Calculated properties

With DFT (r2SCAN), we obtain for Mg3Fe20B6 (Fm-3m) a bulk modulus B of 178 GPa.

Calculations on Cu₄SnP₁₀ (R3m) with hybrid DFT (HSE06) yield a calculated VBM–CBM gap of 1.0 eV.

With DFT (r2SCAN), we obtain for B2 CoGa (Pm-3m) a shear modulus G of 93 GPa and a Young's modulus of 239 GPa.

Calculations on ScGeTe₄ (Cmc2₁) with r2SCAN0 yield an E_f of -0.6 eV atom⁻¹.

With G0W0 from r2SCAN (with r2SCAN's spin-orbit coupling added), we obtain for BaLaF₅ (C2/c) a calculated spin-orbit-corrected G0W0 minimum direct gap of 11.41 eV and a calculated minimum direct gap minus fundamental gap from G0W0 with spin-orbit coupling of 0.00 eV.

With the RPA on the spins' coupling (on r2SCAN+U's orbitals), we obtain for CaMnSe₂ (R-3m) (remark: too small to rank the orders) a RPA energy difference ΔE = E(AFM) − E(FM) of -1 meV per magnetic atom.

Calculations on Fe₂Si (P-3m1) with r2SCAN with spin-orbit coupling in second variation yield an orbital magnetic moment of the most magnetic atom (r2SCAN) of 0.034 Bohr magnetons.

Calculations on rock-salt ZnO (Fm-3m) with DFT (r2SCAN) yield an E_f of -1.5 eV atom⁻¹. As measured, ZnO (zincite, P63mc) has a formation enthalpy of -348.3 kJ/mol (298 K).

With r2SCAN+rVV10, we obtain for delafossite CuInO₂ a mean atomic volume of 14 Å³/atom. Experiment gives CuInO2 (R-3m) a volume of 13.60 Å³/atom (diffraction).

With DFT (r2SCAN), we obtain for shandite-type Pd₃Tl₂S₂ a net spin moment of 0.0 Bohr magnetons per atom.

With G0W0 with the Bethe-Salpeter equation (from r2SCAN), we obtain for Y₂MgZrO₆ (P2₁/c) an energy of the lowest-lying direct excitonic state at the G₀W₀+BSE level of 6.10 eV and a calculated exciton binding energy Eb accounted for in the optical band gap of 1.01 eV.

Calculations on a (0001)-oriented corundum-type Ga₂O₃ surface with DFT (r2SCAN) yield an E_vac − E_VBM of 7.0 eV.

Calculations on rock-salt KH with hybrid DFT (HSE06) yield a calculated minimum vertical gap between the valence and conduction bands of 4.50 eV.

With diffusion Monte Carlo on cohesion (with LDA's fixed nodes), we obtain for BaMgF₄ (C2/c) a cohesive energy E_coh from diffusion quantum Monte Carlo of 5.09 eV atom⁻¹.

With DFT (r2SCAN), we obtain for Ti₂AlB₂ (Cmmm) a bulk modulus B of 179 GPa.

With DFT (r2SCAN), we obtain for Pb3Zn3V2TeO14 (P321) a shear modulus G of 24 GPa and a Young's modulus of 63 GPa.